Simulation summary

crystal  symmetry  system  functional  remark  result  experimental value
orthorhombic HfZrSe4  #59  -  HSE06@PBE  -  theoretical smallest direct gap 1.090 eV  -
trigonal PbSnS2  #156  -  LDA  -  theoretical band gap 0.57 eV  PbSnS2 (Pnma): optical gap 1.05 eV
sulvanite-type copper tantalum selenide  -  -  rSCAN  -  electron effective mass 1.05 electron masses  -
Heusler VMn2Al  Fm-3m  -  WC  doubtful  density of states within about 0.2 eV of the Fermi level 0.713 states/eV per atom; mean Fermi velocity 2.258 10⁵ m/s; spin polarisation near the Fermi level -90.68 %; largest spin moment on one atom 1.310 μB  ordered moment 1.5 μB (for Mn, give or take 0.3, by neutron diffraction)
cubic triiron tetrasulfide (Fe3S4)  #227  -  PBE  -  formation energy -0.38 eV per atom  -
trigonal Zr2S3Se  #156  -  PBE+D3(BJ)  -  elastic constant C13 9.39 GPa; elastic constant C33 46.89 GPa; elastic constant C44 13.01 GPa  -
hexagonal V3Al9Sn  #194  -  PBE  -  volume 16.7 Å³ per atom  -
SnSiSSe3  -  sheet, on the lattice of SnGeSSe3  revPBE  -  theoretical smallest direct gap 0.580 eV  -
beta-lithium metatitanate  -  -  rigid-ion Morse (force field)  -  volume 9.1 Å³ per atom  volume 8.86 Å³/atom (diffraction)
Co2NiSi6  P-3m1  -0.5% biaxial strain in the (0001) plane  PBEsol  -  strain normal to the (0001) plane 0.295 %  -
monoclinic NbTiSi4  #12  ε_biax = -0.75% in the (001) plane  r2SCAN  -  lattice constant a 13.70 Å; lattice constant b 3.503 Å; lattice constant c 7.208 Å; density 4.861 g/cm³; mean distance to the nearest neighbour 2.488 Å; shortest distance from Si to its first shell of neighbours 2.348 Å  -
titanium(IV) telluride (TiTe2)  -  ultrathin sheet  RPBE  -  lowest optical phonon at the zone centre (negative if imaginary) 90.38 cm⁻¹  -
rhombohedral Ni3AuSi6  #166  -  PBE  -  magnetic moment 0.00 μB per atom  -
orthorhombic NbW2Mo3  #35  ε_biax = -1.5% in the (010) plane  PBE  -  volume 16.0 Å³ per atom  -
rock-salt tantalum monocarbide  -  -  LAK  -  bulk modulus 330 GPa  bulk modulus 330 GPa (298 K, isothermal)
Mg2ZnO3  P63/mmc  -  rigid-ion Morse (force field)  -  volume 11.1 Å³ per atom  -
rhombohedral yttrium monoaluminate (YAlO3)  #167  -  PBEsol  -  lowest optical phonon at the zone centre (negative if imaginary) 12.47 cm⁻¹; mean electronic relative permittivity 4.278; long-wavelength refractive index (mean over directions) 2.068; birefringence (extraordinary less ordinary index) -0.048  YAlO3 (Pnma): refractive index 1.95 (298 K, Ce-activated), size of the birefringence 0.017 (single crystal, at 589 nm); YAlO3 (orthorhombic distorted perovskite (Pbnm), Pnma): electronic permittivity 3.7 (single crystal, along c, 300 K, spectroscopic ellipsometry)
tetragonal InTlSe2  #140  +1.5% biaxial strain in (001), no Poisson relaxation  LDA  -  density of states within about 0.2 eV of the Fermi level 0.255 states/eV per atom; energy relative to the unstrained cell 1.595 meV/atom; mean in-plane stress, positive in tension 0.751 GPa  -
hexagonal Na6SbBi  #187  -  PET-MAD-S 1.6 (machine-learned potential)  without LO-TO splitting  highest zone-center phonon 199 cm⁻¹  -
SnHfS3  Pnma  -3% uniaxial strain along [010]  PBEsol  -  lattice constant a 9.248 Å; lattice constant b 3.557 Å; lattice constant c 13.73 Å; density 5.786 g/cm³; mean distance to the nearest neighbour 2.532 Å; shortest distance from Hf to its first shell of neighbours 2.507 Å  SnHfS3 (Pnma): a = 9.139, b = 3.694, c = 13.875 Å (diffraction, on the paper's own axes); unstrained SnHfS3 (orthorhombic, Pnma): density 5.578 g/cm³ (calculated from X-ray cell)
Mo2SeS3  -  ultrathin sheet, +1.6% uniaxial strain along the shortest lattice vector, other dimensions fixed  PBEsol  -  electron effective mass 0.46 electron masses  -
zirconium(IV) sulfide (ZrS2)  -  ultrathin sheet, biaxial strain ε_∥ = -0.75%  SevenNet-l3i5 (machine-learned potential)  without LO-TO splitting  highest zone-center phonon 359 cm⁻¹  -
cubic NbAg  #221  -  rSCAN  doubtful: it includes the strain energy of another functional's geometry  energy relative to the Pmma structure 273.1 meV/atom  -
trigonal SbGaN2  #156  -  PBE  -  density 5.360 g/cm³; mean distance to the nearest neighbour 2.033 Å; lattice constant a 3.264 Å; mean distance from the Sb site to its 4 nearest neighbours 2.441 Å  -